| compound | symmetry | system | measured | theory | remark | result |
|---|---|---|---|---|---|---|
| Rh3CuZn2 | Cmmm | (010) surface plane, 6.3 Å thick | - | r2SCAN | - | DOS within ~0.2 eV of EF 1.024 states/eV per atom |
| TiCo3 | - | (0001) film, about 8 Å thick | - | PBEsol+SOC | - | total magnetic moment per atom 0.7 Bohr magnetons per atom |
| Ti2MoGe6 | C222 | (001) surface plane, 6.7 Å thick | - | PBEsol | - | DOS within ~0.2 eV of EF 0.969 states/eV per atom |
| WTiC2 | P31m | - | - | MACE-MPA-0 (machine-learned potential) | - | elastic stiffness constant C44 65.75 GPa; ν_VRH 0.408; aggregate compressional wave velocity VP 6.045 km s⁻¹; transverse sound velocity vt of the polycrystalline aggregate 2.384 km s⁻¹; θD from the mean sound velocity 357.4 K |
| La4AgIn | P4/mmm | - | - | r2SCAN | - | cell volume per atom 31 Å³ per atom |
| ZrTa7C4 | P3m1 | - | - | r2SCAN+SOC | - | cell volume per atom 14 Å³ per atom |
| CuAu-type copper indium sulfide | - | Hg_In defect, 1/8 substitution | - | r2SCAN | - | substitutional energy 1.5 eV |
| ordered Ga0.875Al0.125P0.375As0.625 | Cm | Te_As defect (site 4 of 5), 1/10 substitution | - | PBEsol | - | calculated max. energy gap near EF 0.806 eV; calculated HOMO-LUMO gap 0.000 eV |
| Lu5Tl3 | P63/mcm | - | - | HSE03 | - | DOS within ~0.4 eV of EF 0.763 states/eV per atom |
| epsilon1-Cu3Ge | Pmmn | (100) surface, 4.2 Å film | Cu3Ge (Pmmn): work function 4.47 eV (epitaxial film on sapphire, average value, Kelvin probe force microscopy) | PBEsol | - | workfunction 4.8 eV |
| MgCu2SiSe3Te | Cm | (010) surface plane, 8.2 Å thick | - | PBEsol+U | - | CBM depth below vacuum 3.9 eV |
| Ti4TaV3C4 | R3m | v_V^{0} defect, 24 atoms per supercell, pure elements as reference | - | HSE06 | doubtful: it includes the strain energy of another functional's geometry | formation energy 3.8 eV |
| tavorite-type FeSO4F | C2/c | Sn_Fe defect, 1/4 substitution | - | PBEsol | not the ground state | calculated max. energy gap near EF 0.821 eV; calculated HOMO-LUMO gap 0.000 eV |
| scheelite hafnium germanate | - | (101) surface plane, 8.8 Å thick | - | r2SCAN | - | CBM depth below vacuum 2.4 eV |
| Fe4CoNi3B4 | Amm2 | B_Fe^{0} defect (next to 4 B, 1 Co, 3 Fe and 7 Ni), 36-atom supercell | - | PBEsol+DMFT | - | largest local d moment surviving at long times in the paramagnet 1.192 μ_B; max. instantaneous d moment 2.069 μ_B |
| WIr | - | slab cut parallel to the (110) plane, ~8 Å thick, outermost Ir replaced by Pt | - | HSE06 | - | DOS within ~0.2 eV of EF 0.514 states/eV per atom |
| hexagonal pentavanadium trisilicide | - | As_Si defect, 1/12 substitution | - | r2SCAN+rVV10 | - | substitutional energy 0.1 eV |
| La2CoAlO6 | R-3 | Mg_Co defect, 1/4 substitution | - | r2SCAN | - | net spin magnetisation per cell 13 μ_B; maximum local spin moment 3.127 μ_B |
| Ba4SrTa4O15 | P-3m1 | - | - | HSE06 | - | formation enthalpy -3.2 eV/atom |
| CoAsS | Pca21 | - | - | MACE-MPA-0 (machine-learned potential) | - | formation enthalpy -0.4 eV/atom |
| Ba2ScO4 | I4/mmm | - | - | WC | doubtful: it includes the strain energy of another functional's geometry | formation enthalpy -3.0 eV/atom |
| CaZnOS | P63mc | (11-20) surface, 5.6 Å film | bulk CaZnOS (P63mc): band gap 4.27 eV (powder, diffuse reflectance) | r2SCAN+D3(BJ)-ATM | - | calculated Eg (direct) 3.109 eV |
| CdSnZn2Te4 | C2/m | (100) surface, 20.5 Å film | - | r2SCAN | - | avg. NN distance rNN 2.813 angstrom; film thickness (nucleus to nucleus) 18.46 angstrom; shortest interatomic distance 2.564 angstrom |
| Cs2WBr6 | Fm-3m | (111) surface, 12.2 Å film | - | PBEsol | - | DOS within ~0.2 eV of EF 1.301 states/eV per atom |